cubic antiperovskite Ca3SbN, gap: HSE06, wavelength: 589, thickness: 500 by r²SCAN => calculated Kane energy of the transition across the least direct gap 1.69 eV
1T-HfS2 (P-3m1) by r²SCAN+D4 => energy of formation -1.81 eV/atom
Zr5SiSb3 (P63/mcm, no. 193) by r²SCAN => density 7.47 g/cm³, energy above competing phases -19 meV/atom, cohesive energy 5.42 eV/atom, states at Fermi level 0.42 per eV per atom
Ni4Pa3Si4 (Immm, no. 71) by r²SCAN => mean energy of a set of vacancies 2.37 eV
Cs3As2Br9 (P-3m1), neutral Br vacancy by r²SCAN+rVV10 => change of the net moment by a vacancy 1 μB
ZrSc5N4 (Cm, no. 8) by GGA-PBEsol => net moment 0.00 μB/atom
MoN (P63/mmc) by GGA-PBEsol => energy of formation -0.59 eV/atom; vs measured: MoN (phase not stated): formation enthalpy = -17 kcal/mol, or -0.369 eV/atom
La3Si2 (P4/mbm, no. 127) by r²SCAN+rVV10 => shear modulus 32 GPa, Young's modulus 82 GPa
Y2SeS (R3m) by GGA-PBEsol => net moment 0.00 μB/atom
PtZnNd2O6 (P21/c, no. 14) by a search for surface states (r²SCAN) (remark: may differ on a face or cut of like energy; 4f levels left out) => calculated semilocal surface band gap 1.88 eV
β-Eu2SiO4 by r²SCAN => volume 13.8 Å³/atom; vs measured: Eu2SiO4 (Pnma): volume = 14.10 Å³/atom (diffraction)
Sr3Fe2O5 (Immm), (001) surface by r²SCAN => surface energy 0.71 J/m2
PtGeS (Pca21) by r²SCAN+rVV10 => calculated least direct gap 1.65 eV
Pd (Fm-3m) by r²SCAN+rVV10 => volume 14.8 Å³/atom; vs measured: volume = 14.71 Å³/atom (diffraction)
stannite-type SnHgCu2Te4 by r²SCAN+rVV10 => net moment 0.00 μB/atom
Pb2Te3 (C2/c, no. 15) by r²SCAN+rVV10 => elongation of the equilibrium shape 1.29, flatness of the equilibrium shape 1.029, share of the equilibrium shape on its main form of face 35 %, mean surface energy of the equilibrium shape 0.35 J/m², formation energy of a 5 nm particle -0.217 eV per atom, sphericity of the equilibrium shape 0.93
U3SrK4O12 (Im-3m, no. 229) by r²SCAN => net moment 0.00 μB/atom
Zn3O9S2(101) slab (P21/m, no. 11) by r²SCAN => ionization energy 7.79 eV
Sc2InSe4 (C2/m) by r²SCAN => density 4.81 g/cm³, energy above competing phases 71 meV/atom, cohesive energy 4.47 eV/atom
Sc2O3 (R-3c), (01-12) surface by r²SCAN => adsorption energy of NH3 on a metal or metalloid ion -1.08 eV
PbPt2Sc (Fm-3m, no. 225) by r²SCAN => volume 18.7 Å³/atom
GaZn3AgS5 (C2221, no. 20) by r²SCAN => energy of formation -0.82 eV/atom
IrNi2(151) slab (Cmcm, no. 63) by r²SCAN+rVV10 => work function 5.00 eV
BaC4O4 (I4/mcm, no. 140) by HSE => calculated band gap 4.15 eV